Calculated properties

DFT-PBEsol gives VNbO4 in Cmmm a cell volume per atom of 10.8 Å^3/atom.
MACE-MPA-0+D3(BJ) (machine-learned potential) predicts that CdMg2As2 in P-3m1 (remark: without LO-TO splitting) has a highest Γ-point phonon frequency of 275 cm⁻¹.
DFT-r2SCAN predicts that CdIn$_{2}$HfO$_{6}$ in P$\bar{6}$m2, No. 187 has a D(E) averaged from about 0.2 eV below to about 0.2 eV above E$_{F}$ of 0.105 states/eV per atom.
DFT-PBE predicts that NbRe in Cmmm, No. 65 has a cell volume per atom of 16.2 Å^3/atom.
rigid-ion Morse (force field) gives MgZn2O3 in Cmc21 (-3% biaxial strain in the (001) plane) a strain energy E$_{s}$ of 12.55 meV/atom and an average in-plane stress (σ$_{xx}$ + σ$_{yy}$)/2 (tensile > 0) of -5.950 GPa.
MACE-MPA-0 (machine-learned potential) predicts that BaSrZr$_{2}$O$_{6}$ in Pm, No. 6 has a cell volume per atom of 15.1 Å^3/atom.
PBE+D3(BJ) predicts that RbAgF$_{3}$ in Pm$\bar{3}$m, No. 221 (Cmmm symmetry prior to relaxation) (remark: doubtful: it includes the strain energy of another functional's geometry) has a ΔE$_{f}$ of -1.88 eV/atom.
DFT-PBEsol predicts that NaLiS$_{2}$ in P3m1, No. 156 has a cell volume per atom of 19.0 Å^3/atom.
DFT-r2SCAN gives NaSr4V3O12 in Im-3m a net magnetization of 0.00 μB/atom.
DFT-PBE gives PtNi3Si4 in Pmc21 (+3% biaxial strain in the (001) plane) a cell volume per atom of 13.4 Å^3/atom.
DFT-HSE06 predicts that lead metavanadate in Pnma, No. 62 (+2.4% [001]/[010] shear strain) has a calculated band gap E$_{g}$ of 3.18 eV. Measurements on unstrained PbV2O6 (Pnma) find a band gap of 2.6 eV.
DFT (LDA) gives In$_{2}$CS in R3m, No. 160 (+2% biaxial (0001) strain at constant perpendicular cell length) a calculated band gap E$_{g}$ of 0.00 eV.
DFT-HSE06 gives LaAlO3 in I4/mcm a calculated minimum direct band gap of 5.054 eV. Measurements on LaAlO3 (perovskite, R-3c) find a band gap of 5.6 eV.
DFT-PBEsol predicts that barium iron tantalate in P4/mmm, No. 123 (at 3 gigapascals) has a cell volume per atom of 12.8 Å^3/atom.
GW (G0W0@LDA) predicts that rock-salt SrS in Fm-3m has a calculated minimum direct band gap of 4.655 eV. In the lab, it shows a smallest direct gap of 4.83 eV (NaCl type, single crystal, 2 K, direct gap at X point).
EAM (force field) predicts that Bh CoPt in P$\bar{6}$m2, No. 187 has a bulk modulus B of 242 GPa.